compound	space group	system	experiment	method	work function [eV]
Sc₄AgZn₅	P4/mmm	(110)-oriented surface, 9.3 Å thick layer	-	r2SCAN+SOC	3.86
NbMoRuC	P-6m2	(11-20)-oriented surface, 6.0 Å thick layer	-	DFT (r2SCAN)	4.04
Pd₂InGa	P4/mmm	(110)-oriented surface, 8.7 Å thick layer	-	DFT (r2SCAN)	4.57
FeIn₂Se₄ (iron diindium tetraselenide)	I-42m	(101)-oriented surface, 15.4 Å thick layer	-	DFT-PBEsol	4.88
Ag	Fm-3m	(311) surface, 12.2 Å film	Ag (Fm-3m): work function 4.35 eV (UPS)	TM	4.21
CaPtPdIn	F-43m	(110)-oriented surface, 4.7 Å thick layer	-	hybrid DFT (HSE06)	3.05
hexagonal close-packed elemental barium	-	(10-10)-oriented surface, 3.8 Å thick layer	Ba (Im-3m): work function 2.48 eV (polycrystal, photoelectric)	hybrid DFT (HSE06)	2.37
LaTaSi₃	P6₃/mmc	(11-20)-oriented surface, 9.3 Å thick layer	-	DFT (r2SCAN)	4.33